Simulation summary

We ran r2SCAN+rVV10 on HfVZrCrN4 (Pmm2) and found that its density of states within about 0.4 eV of the Fermi energy is 0.281 states/eV per atom, its spin polarization near the Fermi level is 12.45 % and its maximum local spin moment is 2.528 μB.
When a neutral H interstitial in AlBr4 (P-1) (30-atom cell) is calculated with r2SCAN+rVV10, the theoretical widest gap in the density of states around E_F is 2.364 eV and the theoretical HOMO-LUMO energy gap ΔE_HL is 2.364 eV.
We ran N12 on the (001) surface of KGeTe3 (P-1) (19.6 Å film) and found that its IP is 3.40 eV.
We ran r2SCAN on RhCo3(311) (Pm-3m) (6.5-Å-thick slab) and found that its density of states within about 0.2 eV of the Fermi energy is 0.815 states/eV per atom, its spin polarization near the Fermi level is -65.33 % and its maximum local spin moment is 2.169 μB.
We ran r2SCAN+SOC on Mo incorporated on the W sublattice (4-fold site) in ErAgW2O8 (C2/m) (substitution level 1/4) and found that its total spin magnetic moment of the cell is 5.903 μB, its maximum local spin moment is 2.865 μB and its largest orbital moment magnitude on any atom is 0.954 μB.
When CsPb2F5(100) (I4/mmm) (11.8-Å-thick slab) is calculated with HSEsol (remark: doubtful: the cell's symmetry or starting geometry may have kept it from a lower structure), the E_vac − E_CBM is 1.20 eV.
We ran HSE06 on a neutral C-site vacancy (site 3 of 3) in ordered Zr0.4Ti0.6C (R-3m) (40-atom supercell, referenced to the pure elements) (remark: doubtful: it includes the strain energy of another functional's geometry) and found that its energy of formation is 0.85 eV.
When CuZn2Al (I4/mmm) is calculated with HSE06 (remark: doubtful: it includes the strain energy of another functional's geometry), the formation energy per atom is -0.01 eV/atom.
When As incorporated on the Ta sublattice in TaPd (P4/nmm) (substitution level 1/16) is calculated with MACE-MPA-0 (machine-learned potential), the substitutional energy is 0.80 eV.
We ran MACE-MPA-0 (machine-learned potential) on FeB2 (P63/mmc) and found that its cell volume per atom is 7.4 Å3/atom. In experiments on FeB2 (P6/mmm), the volume is 8.12 Å³/atom (diffraction).
When YAlN2 (P4/mmm) is calculated with AM05, the theoretical VBM–CBM gap is 0.43 eV.
When Sn substituting for Ga (site 5 of 5) in ScGa5Al2N8 (Cm) (1 in 10) is calculated with r2SCAN+rVV10, the substitutional energy is 3.34 eV.
When Sr2MgAg (P4/mmm) is calculated with mBEEF, the density of states within about 0.2 eV of the Fermi energy is 0.872 states/eV per atom.
When Hf substituting for Sb in famatinite Cu3SbS4 (I-42m) (1 in 4) is calculated with HSE06, the density of states within about 0.4 eV of the Fermi energy is 0.281 states/eV per atom.
We ran r2SCAN on In3GaP2Sb2 (P1) and found that its a-axis length is 4.304 Å, its lattice parameter b is 7.510 Å and its cell parameter along the c axis is 7.519 Å.
When the (001) surface of CsVSe2 (C2/c) (10.6 Å film) is calculated with LDA (remark: doubtful: it includes the strain energy of another functional's geometry), the specific surface energy is 0.63 J/m2.
We ran HSE06 on Se incorporated on the P sublattice (site 3 of 3) in In2NP (Cm) (substitution level 1/9) and found that its theoretical HOMO-LUMO energy gap ΔE_HL is 0.000 eV.
We ran SG4 on Ti6Ga2O(111) (Fm-3m) (4.6-Å-thick slab) and found that its E_vac − E_F is 4.37 eV.
When bismuth indate (Pnma) is calculated with HSE06, the theoretical VBM–CBM gap is 3.65 eV.
When Zr4AlC2Sb(11-20) (P-6m2) (8.3-Å-thick slab) is calculated with LDA, the theoretical VBM–CBM gap is 0.00 eV.
We ran HSE06 on the (010) surface of Ti2NbMo3 (Amm2) (8.7 Å film) and found that its theoretical VBM–CBM gap is 0.00 eV.
We ran r2SCAN+D3(BJ)-ATM on As incorporated on the S sublattice in CsAuS (Cmcm) (substitution level 1/8) and found that its total spin magnetic moment of the cell is 1 μB and its maximum local spin moment is 0.349 μB.
We ran optB86b-vdW on BaCa6(10-10) (R-3) (9.5-Å-thick slab) and found that its theoretical VBM–CBM gap is 0.00 eV.
We ran MACE-MPA-0 (machine-learned potential) on Y incorporated on the Sr sublattice in SrPtAs (I41md) (substitution level 1/10) and found that its substitutional energy is -0.43 eV.